Calculated properties

Task: estimate the WC result for B1 SrTe (+1.6% biaxial strain in (001), no Poisson relaxation).
Answer: hole mass (harmonic mean over directions) 0.336 m_e, energy relative to the unstrained cell 4.759 meV/atom and mean in-plane stress, positive in tension 1.414 GPa

Q: What does r²SCAN give for chalcopyrite LiGaTe$_2$?
A: The hole mass (harmonic mean over directions) is 0.373 m_e.

Q: What does PBE give for CsCl-type IrAl (pressurized to 10 GPa)?
A: The volume is 13 Å³/atom.

Task: estimate the PET-OMat-S (machine-learned potential) result for NiCuAl$_3$ (P3m1).
Answer: volume 14 Å³/atom

Task: estimate the r²SCAN result for MgCN2 (R-3m) (+1.2% biaxial strain in the (0001) plane).
Answer: volume 11 Å³/atom

Experiment gives Mg0.5Zn0.5O (alloy) a band gap of 4.5 eV (film).
Task: estimate the optB88-vdW result for MgZnO$_2$ (P$\bar{6}$m2) ((0001)-plane biaxial strain: -3%).
Answer: calculated band gap 1.6 eV

Q: What does PBEsol give for Ga3AlAs4 (P-4m2)?
A: The transverse speed of sound in a polycrystal is 2.939 km/s and the elastic Debye temperature is 342.9 K.

Task: estimate the PBEsol result for Si$_2$N$_2$O (Cmc2$_1$) (uniaxially strained by +3% along [010]).
Answer: energy relative to the unstrained cell 7.031 meV/atom and uniaxial stress, positive in tension 6.546 GPa

When unstrained Ti2N (P42/mnm) is measured, the volume is 12.37 Å³/atom (diffraction).
Q: What does PBEsol give for ε-Ti$_2$N (uniaxially strained by +2.4% along [110])?
A: The volume is 12 Å³/atom.

When SrO (Fm-3m) is measured, the volume is 14.99 Å³/atom (diffraction).
Q: What does PBE give for rock-salt SrO (Fm-3m)?
A: The volume is 18 Å³/atom.

In experiments on MgSiO3 (ilmenite, R-3) at ambient pressure, the bulk modulus is 212 GPa (Brillouin scattering).
Q: What does PBEsol give for MgSiO$_3$ ilmenite (pressurized to 3 GPa)?
A: The bulk modulus is 216 GPa.

When Cu0.5Ni0.5 (alloy, Fm-3m) is measured, the Young's modulus is 200 GPa (film, homogeneous annealed foil, (111) texture, in-plane, microtensile test).
Q: What does PBEsol give for L10 NiCu (P4/mmm)?
A: The mean Fermi velocity is 2.961 10⁵ m/s, the shear modulus (Hill average) is 74.27 GPa, the Young's modulus (Hill average) is 198.8 GPa, the elastic constant C11 is 333.9 GPa, the elastic constant C12 is 107.3 GPa and the elastic constant C13 is 175.1 GPa.

Q: What does LDA give for WCo$_2$Ag (P4/mmm) (in the unit cell of TaCo$_2$Ag)?
A: The density of states within about 0.2 eV of the Fermi level is 1.328 states/eV per atom, the mean Fermi velocity is 2.157 10⁵ m/s and the largest spin moment on one atom is 0.000 μB.

Q: What does PBE give for PtAgCu2 (I-4m2)?
A: The energy of formation is 0.0 eV/atom.

Q: What does PBEsol give for Hg$_3$STe$_2$ (I$\bar{4}$m2)?
A: The elastic constant C44 is 17.96 GPa, the Poisson's ratio (Hill average) is 0.368, the longitudinal speed of sound in a polycrystal is 2.868 km/s, the transverse speed of sound in a polycrystal is 1.309 km/s and the elastic Debye temperature is 139.2 K.

Task: estimate the MS2 result for MgZnSe$_2$ (P3m1) ((0001)-plane biaxial strain: -1%).
Answer: calculated smallest direct gap 2.142 eV

Experiment gives unstrained Rb2S (Fm-3m) a density of 2.912 g/cm³ (298 K).
Task: estimate the r²SCAN result for cubic Rb$_2$S (uniaxially strained by +0.75% along [001]).
Answer: density 2.861 g/cm³, mean distance to the nearest neighbour 3.370 Å, shortest distance from S to its first shell of neighbours 3.370 Å, longest distance from S to its first shell of neighbours 3.370 Å and mean transverse strain -0.205 %

Experiment gives TaN (phase not stated) a formation enthalpy of -243.3 kJ/mol, or -1.261 eV/atom (298 K).
Q: What does r²SCAN give for TaN (P6$_3$mc)?
A: The energy of formation is -0.9 eV/atom.

Task: estimate the r²SCAN result for Mo3Cu (Pm-3m).
Answer: density of states within about 0.2 eV of the Fermi level 0.518 states/eV per atom and mean Fermi velocity 6.883 10⁵ m/s

Task: estimate the LDA result for B2 CoAl (uniaxially strained by +1% along [001]) (remark: doubtful).
Answer: mean Fermi velocity 2.950 10⁵ m/s

Q: What does PBEsol give for RhCuAl$_2$ (P4/mmm)?
A: The resistivity times mean free path, ρλ (mean over directions) is 11.39 10⁻¹⁶ Ω m², the resistivity times mean free path, ρλ (in the basal plane) is 15.21 10⁻¹⁶ Ω m², the resistivity times mean free path, ρλ (along c) is 7.575 10⁻¹⁶ Ω m², the Poisson's ratio (Hill average) is 0.310, the longitudinal speed of sound in a polycrystal is 6.131 km/s and the transverse speed of sound in a polycrystal is 3.220 km/s.

Task: estimate the PBEsol result for Mo$_3$Ag (Pm$\bar{3}$m).
Answer: elastic constant C44 164.4 GPa, Drude plasma energy (mean over directions) 6.792 eV, resistivity times mean free path, ρλ (mean over directions) 7.378 10⁻¹⁶ Ω m², Poisson's ratio (Hill average) 0.324, longitudinal speed of sound in a polycrystal 5.927 km/s and transverse speed of sound in a polycrystal 3.026 km/s

Experimentally, Li3Bi (Fm-3m) has a band gap of 0.7 eV (thermal gap).
Q: What does GW (G₀W₀@PBEsol) give for cubic Li$_3$Bi?
A: The calculated band gap is 0.8 eV.

Q: What does r²SCAN give for rock salt CaSe?
A: The volume is 26 Å³/atom.

Task: estimate the LDA result for HfAg2In (Fm-3m).
Answer: elastic constant C44 73.36 GPa and Poisson's ratio (Hill average) 0.397

Measurements on AlP (F-43m) find a thermal conductivity of 0.9 W/(cm K) (300 K).
Q: What does PET-OMAD-S (machine-learned potential) give for zinc blende AlP?
A: The mean lattice thermal conductivity at 300 K is 85.29 W/(m K) and the mean lattice thermal conductivity at 300 K with a single isotope of each element is 85.29 W/(m K).

Task: estimate the LDA result for In$_2$SbP (P$\bar{4}$m2).
Answer: energy of mixing from InP and InSb in the F-43m structure 48.56 meV/atom

Q: What does PET-OMAD-S (machine-learned potential) give for RhGa$_3$ (Pm$\bar{3}$m)?
A: The lowest optical phonon at the zone centre (negative if imaginary) is -29.70 cm⁻¹.

Q: What does PET-OMAD-S (machine-learned potential) give for NaLi$_2$Y$_3$S$_6$ (C2/m)?
A: The energy of formation is -1.9 eV/atom.

Task: estimate the PBEsol result for Ni3Si (Pm-3m).
Answer: bulk modulus 239 GPa

As measured, MoSSe (P3m1) has a band gap of 1.96 eV (film, 1 layer, 13 K, scanning tunnelling spectroscopy).
Q: What does HSE06@PBE give for 2H-MoSSe ((0001)-plane biaxial strain: +1%)?
A: The calculated band gap is 1.2 eV.

Experiment gives CdTe (F-43m) a band gap of 1.56 eV (0 K).
Q: What does SCAN give for CdTe?
A: The calculated band gap is 1.0 eV.